Computed values

## VTcSi4 [P6422, #181]
DFT (r2SCAN) results
mass per unit volume: 5.76 g/cm3
decomposition energy (negative if stable): -2 meV atom⁻¹
E_coh: 5.43 eV per atom

## YCuO3 [P-4m2, #115]
r2SCAN+U results
net magnetization: 0.0 Bohr magnetons per atom

## HfAs2O5 [Pbcn, #60]
DFT (r2SCAN) results
net magnetization: 0.0 Bohr magnetons per atom

## RbCu2TaSe4 [I-4m2, #119]
hybrid DFT (HSE06) results
calculated bandgap: 2.7 eV

## AmSiO4 [I41/amd]
DFT (r2SCAN) results
cell volume per atom: 13 A^3/atom

## HoErReB6 [Pbam], (231) surface
r2SCAN+rVV10 results
E_vac − EF: 3.8 eV

## Si13Se2 [P-4m2, #115]
r2SCAN+rVV10 results
incompressibility: 54 GPa

## Pd11Ag24As [Cm, #8]
DFT (r2SCAN) results
net magnetization: 0.0 Bohr magnetons per atom

## LuAM (Lu4Al2O9)
DFT (r2SCAN) results
calculated bandgap: 4.6 eV

## Tl3CdCl5 [C2/m]
G0W0 with spin-orbit coupling results
calculated bandgap: 4.1 eV

## Ti6RhGa [Pm-3, #200], neutral V_Ga
DFT (r2SCAN) results
net moment change per monovacancy (ΔM_vac): 2.03 μB

## Y2Cu2O2(OH)SeS [P-3m1, #164]
r2SCAN+D4 results
cell volume per atom: 15 A^3/atom

## TlBi7In3IrTa4O28 [P1, #1]
hybrid DFT (HSE06) results
calculated minimum direct band gap: 1.53 eV
calculated Eg^SOC: 1.23 eV
mass per unit volume: 9.04 g/cm3
decomposition energy (negative if stable): 33 meV atom⁻¹

## Co5Cu3Al7Si [R3m, #160]
DFT (r2SCAN) results
G: 84 GPa
modulus of elasticity in tension: 214 GPa

## Mg3Co8Ni12B6 [Fm-3m, #225]
DFT (r2SCAN) results
remark: the magnetic order is undecided
net magnetization: 0.4 Bohr magnetons per atom

## Bi2OS2 [P4/nmm, #129]
HSE06+D3 results
calculated bandgap: 1.2 eV
experimental value: band gap = 0.99 eV (tetragonal layered, CeOBiS2 type, powder, diffuse reflectance)